Calculated properties

DFT (r2SCAN) predicts that 3R-copper indium oxide (remark: without LO-TO splitting) has a top optical phonon of 669 cm-1. Experiment gives CuInO2 (R-3m) a highest zone-centre phonon of 678 cm⁻¹ (3-layer polytype, powder, Raman).